Benchmark for YbNi2Ge2 (I4/mmm)

Lattice constant a. Calculations give 4.014 Å with r²SCAN. Experiment gives 4.001 Å (CeAl2Ga2 type).

Band gap. Calculations give 0.00 eV with HSE, 0.00 eV with WC, 0.00 eV with GGA-PBEsol and 0.00 eV with r²SCAN. In the lab it is 0 eV (a metal, no gap).

Lattice constant c. Calculations give 9.874 Å with r²SCAN. In the lab it is 9.733 Å (tetragonal ThCr2Si2-type).